First-principles data

When Sn3GeO8 (space group R-3) is calculated with PET-OMAD-S+D3(BJ) (machine-learned potential), the mean atomic volume is 10.3 Å³/atom. We ran SevenNet-0 (machine-learned potential) on In2GaAlO6 (space group R3) (+0.8% biaxial strain in the (0001) plane) and found that its mean atomic volume is 11.2 Å³/atom. When PbGe (space group F-43m, No. 216) is calculated with DFT (PBEsol), the mean atomic volume is 31.4 Å³/atom. We ran MACE-MPA-0 (machine-learned potential) on Mg₂CdZn₃O₆ (space group Cm, No. 8) ((001) plane strained biaxially by -0.5%) and found that its mean atomic volume is 13.0 Å³/atom. When In2AlTe2S2 (space group P3m1) (at 1.5 GPa) is calculated with PBE+D3(BJ), the mean atomic volume is 26.5 Å³/atom. We ran DFT-LDA on Ga₂AlInAsBi₃ (space group Cm, No. 8) and found that its mean atomic volume is 29.8 Å³/atom. We ran SevenNet-l3i5 (machine-learned potential) on In₂GaYN₄ (space group Pm, No. 6) (+2% axial strain in the [001] direction) and found that its mean atomic volume is 15.5 Å³/atom. We ran PET-OMAD-S (machine-learned potential) on CuBiOTe (space group P4/nmm, No. 129) (+1.5% axial strain in the [001] direction) and found that its mean atomic volume is 19.2 Å³/atom. When Sr2SnNbO6 (space group P4/mmm) is calculated with DFT (PBE), the mean atomic volume is 13.9 Å³/atom. In experiments on Cr (Im-3m), the volume is 11.99 Å³/atom (diffraction). We ran CHGNet 0.3.0 (machine-learned potential) on Cr (space group Im-3m) and found that its mean atomic volume is 11.7 Å³/atom. Experimentally, Lu8Te (P-62m) has a volume of 28.74 Å³/atom (diffraction). When Lu8Te (space group P-62m) is calculated with DFT (PBE), the mean atomic volume is 28.7 Å³/atom. We ran bond-order (force field) on Cd4SeTe3 (space group Cm) and found that its mean atomic volume is 32.3 Å³/atom. We ran PET-OMAD-S (machine-learned potential) on Ag₅InSnSb (space group Pmm2, No. 25) ((001) plane strained biaxially by -1.5%) and found that its mean atomic volume is 19.5 Å³/atom. Measurements on GaSe (P63/mmc) find a volume of 24.13 Å³/atom (diffraction). When beta-GaSe (space group P63/mmc) is calculated with DFT-LDA, the mean atomic volume is 23.8 Å³/atom. We ran PET-OMat-S (machine-learned potential) on Cd₄S₃Se (space group P3m1, No. 156) and found that its mean atomic volume is 27.1 Å³/atom. When Na6CS (space group P-6m2) is calculated with SevenNet-l3i5 (machine-learned potential), the mean atomic volume is 21.3 Å³/atom. When YZnPO (space group R-3m, No. 166) is calculated with DFT (PBEsol), the mean atomic volume is 16.0 Å³/atom. We ran DFT (PBEsol) on CoNi5Cu2Al8 (space group Cmmm) and found that its mean atomic volume is 11.9 Å³/atom. When NaLaTi₂O₆ (sodium lanthanum titanate) (space group P4/mmm, No. 123) (+0.8% axial strain in the [110] direction) is calculated with PET-OMAD-S+D3(BJ) (machine-learned potential), the mean atomic volume is 11.4 Å³/atom. We ran CHGNet 0.3.0 (machine-learned potential) on SnCSi2O8 (space group C2) and found that its mean atomic volume is 12.8 Å³/atom. We ran PBE+D3(BJ) on W₄S₅Se₃ (space group Cm, No. 8) (ordered, space group Cm, 40% unlike pairs) and found that its mean atomic volume is 18.3 Å³/atom. When Sr2ZrRuO6 (space group P4/mmm) (started as P4mm) is calculated with MACE-MPA-0 (machine-learned potential), the mean atomic volume is 13.8 Å³/atom. As measured, HgSO4 (Pmn21) at ambient pressure has a volume of 12.59 Å³/atom (diffraction). When HgSO₄ (mercuric sulfate) (space group F-43m, No. 216) (at 2 GPa) is calculated with PET-MAD-S 1.6+D3(BJ) (machine-learned potential), the mean atomic volume is 23.9 Å³/atom. As measured, CaPd5 (P6/mmm) has a volume of 16.15 Å³/atom (diffraction). When CaPd₅ (space group P6/mmm, No. 191) is calculated with DFT (PBE), the mean atomic volume is 18.6 Å³/atom.